Formula	Symmetry	Case	measured	Theory	Remark	Result
AuPd14Nb	P4/mmm	neutral gold-on-palladium antisite (site 2 of 5), 32-atom cell, chemical potentials of the pure elements	-	r²SCAN	-	formation energy -0.27 eV
SnSe2	-	phosphorus atom occupying a selenium lattice site in a sheet, site fraction 1/24	-	GGA-PBEsol	-	work function 5.95 eV
Ta3W2Ru	P4/mmm	(110) surface, 4.5 Å film	-	r²SCAN+SOC	doubtful: it includes the strain energy of another functional's geometry	surface energy 3.02 J/m²
AlAg2BSe4(100) surface	I-4	slab thickness = 14.4 Å	-	mBEEF	-	electron affinity 4.90 eV
Ag3Mg4	R-3	neutral vacancy on the magnesium sublattice (next to 6 Ag and 8 Mg), supercell of 28 atoms	-	r²SCAN	doubtful: the result may have an error that comes from the set-up or the analysis	mean outward shift of the defect site's first shell of neighbours -0.045 Å
W2MoVO8	-	(010) film, about 10 Å thick (on the ordered crystal's own axes), with Se for the outermost O	-	GGA-PBEsol	doubtful	net magnetic moment 0.00 μB per atom
Rb2CrCl4	I4/mmm	(100) surface, 9.9 Å film	-	r²SCAN	-	net magnetic moment 0.57 μB per atom
MgCdS2	P-4m2	-	-	rVV10	-	bulk modulus 56 GPa
Sn2InSb	I-42d	-	-	GGA-PBEsol	-	density of states within about 0.2 eV of the Fermi level 0.062 states/eV per atom
Sn3GeS3Se5	P3m1	chromium atom occupying a tin lattice site (site 2 of 3), site fraction 1/12	-	PBEsol+DMFT	-	largest lasting moment of a d shell in the paramagnet 3.166 μB; largest instantaneous moment of a d shell 3.397 μB
Ga2SrB2O7	R32	germanium atom occupying a boron lattice site, site fraction 1/8	-	r²SCAN	-	net spin moment of the cell 1 μB; largest spin moment on one atom 0.149 μB
SnTiTe4	I-4	indium atom occupying a tin lattice site, site fraction 1/5	-	r²SCAN	-	lattice constant a 6.256 Å; lattice constant c 11.48 Å; mean distance from the doped site to its 4 nearest neighbours 2.815 Å; change in volume per atom -0.871 %
Y2Cs2S3Te	P3m1	-	-	r²SCAN	-	mean electron effective mass 0.51 electron masses
SnHfTe4	Cmc21	neutral xenon interstitial, 36-atom cell, chemical potentials of the pure elements	-	rVV10	-	formation energy 2.64 eV
La2Ta4Si3GeC2	I4mm	-	-	GGA-PBEsol	-	formation energy -0.64 eV per atom
CuNiSr2Sb2	P-6m2	aluminum atom occupying a nickel lattice site, site fraction 1/4	-	SevenNet-l3i5 (machine-learned potential)	-	substitution energy -0.22 eV
LaVO4	I41/a	(001) surface, 8.9 Å film	bulk LaVO4 (monoclinic monazite, P21/c): band gap = 3.4 eV (powder, 300 K, diffuse reflectance)	LDA	-	theoretical band gap 2.90 eV
CuGa2AsSe2	Cmc21	(010) surface, 3.4 Å film	-	r²SCAN	-	surface energy 0.31 J/m²
Nb5Ta3P8	P1	neutral vacancy on the phosphorus sublattice (site 5 of 5), 32-atom cell, chemical potentials of the pure elements	-	LDA	doubtful: it includes the strain energy of another functional's geometry	formation energy 4.93 eV
Ag5Pt3	R-3m	cadmium atom occupying a silver lattice site (site 1 of 3), site fraction 1/20	-	HSE	-	density of states within about 0.4 eV of the Fermi level 0.303 states/eV per atom
TaNa2RbSe4	I-42m	phosphorus atom occupying a selenium lattice site, site fraction 1/16	-	r²SCAN	doubtful: it includes the strain energy of another functional's geometry	substitution energy 2.93 eV
CsMnF4	P4/n	neutral Mn vacancy, 24-atom cell	-	HISS	-	net spin moment of the cell 11 μB; largest spin moment on one atom 3.422 μB
Lu2Te3(001) surface	Fddd	slab thickness = 12.6 Å	-	r²SCAN	-	ionization potential 5.25 eV
Ba2Pd4SbBi3	C222	Si substituting for Bi (4-fold site), 1 in 9	-	r²SCAN	-	substitution energy -0.10 eV